DFT results

MoGeNi (I4mm, no. 107); LAK; calculated band gap: 0.0 eV
CoAuSi₄ (R3̄m, no. 166), +1.6% biaxial strain in the (10-10) plane, other dimensions held; DFT (PBE); calculated band gap: 0.0 eV
In₆P₂As₃Sb (P3m1, no. 156), +3% biaxial strain in the (0001) plane, other dimensions held; DFT (PBEsol); calculated band gap: 0.0 eV
Fe₆PtGe (P4/mmm, no. 123); DFT (r2SCAN); calculated band gap: 0.0 eV
CuGaW2O8 (P2), +0.75% shear strain between [001] and [010]; hybrid DFT (HSE06); calculated band gap: 1.4 eV
β-Si3N4 (P63/m), -2.4% biaxial strain in the (0001) plane; hybrid DFT (HSE06); calculated band gap: 5.3 eV [experimental value: unstrained Si3N4 (amorphous): band gap = 5.0 eV (approximate value)]
In5AlAs4N2 (Pmm2); DFT (r2SCAN); calculated band gap: 0.0 eV
ordered Si₀.₅Ge₀.₅ (I4̄m2, no. 119), -2.4% biaxial strain in the (001) plane; GLLB-SC; calculated band gap: 0.5 eV [experimental value: Si0.5Ge0.5 (alloy, amorphous): optical gap = 1.45 eV (film, hydrogenated a-Si,Ge:H, about 50 at.% Ge, glow discharge, Tauc plot)]
ordered Mg₀.₇₅Zn₀.₂₅S (Pm3̄m, no. 221); HSE06@PBE; calculated band gap: 1.1 eV
V₂Mo₂O₁₁ (R3̄m, no. 166), -1.5% uniaxial strain along [0001], other dimensions held; PBE0; calculated band gap: 2.4 eV
HfC (P6₃mc, no. 186); PBE0@PBE; calculated band gap: 1.9 eV
GeBi₄Te₇ (P3̄m1, no. 164), +3% biaxial strain in the (0001) plane, other dimensions held; HSE06@PBE; calculated band gap: 0.6 eV [experimental value: unstrained GeBi4Te7 (P-3m1): band gap = 0.21 eV (powder, temperature dependence of resistivity in the intrinsic region)]